Within PW91, LaYScAlO6 (R3, #146) is found to have a calculated energy gap of 4.50 eV.
The (100) surface of θ-Al2Cu (I4/mcm) (6.1 Å film) was studied in GGA-PBEsol, where its work function φ equals 4.56 eV.
Within GGA-PBEsol, scandium aluminum indium nitride (Sc3AlIn2N6) (C2/m, #12) is found to have a calculated energy gap of 1.58 eV.
Within DFT-LDA, Li substituting for Na in NaMgBO3 (C2/c, #15) (on 1 of 6 sublattice sites) is found to have a calculated largest energy gap near the Fermi level of 3.740 eV and a calculated highest occupied to lowest unoccupied eigenvalue gap of 3.740 eV.
cobalt nickel silicide (CoNi3Si4) (Pm, #6) was studied in GGA-PBEsol, where its density of electronic states g(E) within roughly 0.4 eV on either side of the Fermi level equals 0.285 states/eV per atom.
The (11-20) face of zirconium titanium nitride (ZrTiN2) (R-3m, #166) (4.7 Å thin film) was studied in GGA-PBE, where its work function φ equals 3.08 eV.
Within optB88-vdW, Hf4Se3Te5 (P3m1, #156) is found to have a density of electronic states g(E) within roughly 0.4 eV on either side of the Fermi level of 0.155 states/eV per atom.
thallium aluminum bromide (TlAlBr4) (P-1, #2) was studied in rev-vdW-DF2, where its cell length a equals 3.805 Å, its length of lattice vector b equals 6.412 Å, its c equals 8.222 Å, its D_calc equals 5.128 g/cm^3, its mean nearest-neighbour distance equals 2.638 Å and its average distance between Tl and its 6 nearest neighbours equals 3.334 Å.
Within GGA-PBE, Nb substituting for Hf in silver hafnium antimonide (AgHf2Sb3) (P-4m2, #115) (on 1 of 8 sublattice sites) (remark: doubtful: it includes the strain energy of another functional's geometry) is found to have an energy of substitution of 0.72 eV.
Within GGA-PBE, manganese boride (MnB2) (P6/mmm, #191) (remark: not the ground state) is found to have a density of electronic states g(E) within roughly 0.4 eV on either side of the Fermi level of 0.370 states/eV per atom, a spin polarization near the Fermi level of 0.31 % and a max. atomic spin moment ms of 1.830 Bohr magnetons. As measured, it has an ordered moment of 2.6 μB (for Mn, 77 K).
The (10-10) surface of wurtzite AlAs (P63mc) (6.9 Å film) was studied in HSE06@PBE, where its calculated minimum direct energy gap equals 2.425 eV. Experimentally, bulk AlAs (F-43m) has a smallest direct gap of 3.1 eV (300 K, at Gamma).
Within DFT-LDA, a neutral O vacancy defect (site 5 of 6) in beryllium cadmium oxide (Be5CdO6) (Cm, #8) (36-site supercell, all Δμ = 0 relative to the elemental phases) is found to have a defect formation energy of 6.31 eV.
Within GGA-PBE, MnZnTe2 (R3m) (remark: not the ground state) is found to have a total magnetic moment per atom of 1.25 Bohr magnetons per atom.
Within DFT-LDA, a neutral Hf-on-Al antisite (site 2 of 4) in Al4HfZrC5 (R3m) (33-atom cell) is found to have a density of electronic states g(E) within roughly 0.4 eV on either side of the Fermi level of 0.115 states/eV per atom.
Within PBEsol+D3(BJ), a (110) film of KCl (about 9 Å thick, with Cs for the outermost K) is found to have an ionization potential (IP) of 4.87 eV.
In substituting for Cd in cadmium platinum fluoride (CdPtF6) (R-3, #148) (on 1 of 4 sublattice sites) was studied in GGA-PBEsol, where its calculated largest energy gap near the Fermi level equals 0.980 eV and its calculated highest occupied to lowest unoccupied eigenvalue gap equals 0.000 eV.
tin silicide (SnSi3) (P21/m, #11) was studied in MACE-MPA-0 (machine-learned potential), where its E_form equals 0.12 eV atom⁻¹.
Within MACE-MPA-0 (machine-learned potential), MgZnGe2O6 (R3) is found to have a G_Hill of 72.72 GPa, an E_VRH of 189.3 GPa, a C11 of 324.0 GPa, a C12 of 133.6 GPa, a C13 of 74.54 GPa and a C33 of 246.4 GPa.
Within rigid-ion Morse (force field), t-ZrO2 (remark: doubtful) is found to have a V/N of 11.0 A^3/atom. In experiments on ZrO2 (P42/nmc), the volume is 11.16 Å³/atom (diffraction).
Within r2SCAN meta-GGA, the (100) face of calcium palladium germanide (CaPd2Ge2) (I4/mmm, #139) (4.4 Å thin film) is found to have a density of electronic states g(E) within roughly 0.2 eV on either side of the Fermi level of 0.697 states/eV per atom.
A sheet of TaSeTe (R3m) (1 layer) was studied in PBE+D3(BJ), where its density of electronic states g(E) within roughly 0.2 eV on either side of the Fermi level equals 0.950 states/eV per atom.
MgZn2S2Se(11-20) (P3m1, #156) (7.8 Å thin film) was studied in PBE0@PBE, where its calculated energy gap equals 4.31 eV.
Within DFT-LDA, a 2D form of MoSSe (P63mc, #186) (N = 3 layers) (remark: doubtful) is found to have an ionization potential (IP) of 4.13 eV.
tin germanide (SnGe4) (C2/m, #12) was studied in r2SCAN meta-GGA, where its V/N equals 25.1 A^3/atom.